Computed values

1. ScZrTaO$_{6}$ (space group P4$_{2}$nm): r2SCAN a 4.799 Å, cell parameter along the c axis 9.518 Å, ρ 6.258 g/cm³, average nearest-neighbor distance ⟨d$_{NN}$⟩ 2.015 Å
2. Zn5CdO6 (space group R32): HSE06 (remark: doubtful: the cell and its end members may not have kept one structure) mixing enthalpy with respect to P63/mmc CdO and P63/mmc ZnO 26.38 meV per atom
3. CaRuZn$_{2}$ (space group P4/mmm): PBEsol density of states within about 0.2 eV of the Fermi energy 0.514 states/eV per atom, Fermi velocity averaged over the Fermi surface 2.983 10⁵ m/s, G$_{VRH}$ 43.30 GPa, E$_{Hill}$ 111.9 GPa, stiffness matrix element C11 130.0 GPa, stiffness matrix element C12 100.7 GPa
4. TaVCo$_{6}$ (space group Cmmm): BEEF-vdW (remark: doubtful) volume per atom 12 A^3/atom
5. CoGaSn (space group F$\bar{4}$3m): PBEsol stiffness matrix element C44 44.76 GPa, Poisson's ratio ν$_{H}$ in the Hill approximation 0.334, v$_{L}$ (polycrystal) 4.705 km/s, shear sound speed (polycrystalline) 2.348 km/s, elastic Debye temperature θ$_{D}$ 306.7 K
6. SrZnAg (space group P$\bar{6}$m2): r2SCAN volume per atom 26 A^3/atom
7. Mo4B2SnGe (space group P-6m2): HSEsol computed band gap 0.0 eV
8. SrAgSb (space group P$\bar{6}$m2): LDA elastic Debye temperature θ$_{D}$ 232.8 K [experiment: SrAgSb (P63/mmc): Debye temperature 243 K (polycrystal, from elastic constants, from room-temperature ultrasonic sound velocities)]
9. CoPdNi$_{2}$N (space group P4/mmm): MS0 (remark: not the ground state) total magnetic moment per atom 0.2 μ_B/atom
10. KNaMgZnP2 (space group Pmm2): r2SCAN volume per atom 22 A^3/atom
11. ScMnAsO (space group P4/nmm), biaxially strained by -0.5% in the (001) plane: HSE06 (remark: doubtful) wavenumber of the lowest-lying optical phonon at the Brillouin zone centre (negative if imaginary) 27.98 1/cm
12. NiNbVO$_{6}$ (space group P1): HSE06 computed band gap 3.6 eV
13. Cu$_{2}$CdSnS$_{2}$Te$_{2}$ (space group Fmm2), P = 2 GPa: HSE06 computed band gap 0.7 eV
14. Hf$_{3}$O (space group R$\bar{3}$c): PBEsol (remark: without LO-TO splitting) ω$_{max}$(Γ) 461 1/cm
15. WC-type molybdenum monophosphide, [0001]–[11$\bar{2}$0] shear strain: +3%: HSE06 (remark: without LO-TO splitting) ω$_{max}$(Γ) 449 1/cm [experiment: unstrained MoP (P-6m2): highest zone-centre phonon 409 cm⁻¹ (single crystal, Raman at room temperature)]
16. sinoite (disilicon dinitride oxide), biaxially strained by -4.5% in the (010) plane: PET-OMAD-S (machine-learned potential) volume per atom 11 A^3/atom [experiment: unstrained Si2N2O (Cmc21): volume 11.76 Å³/atom (diffraction)]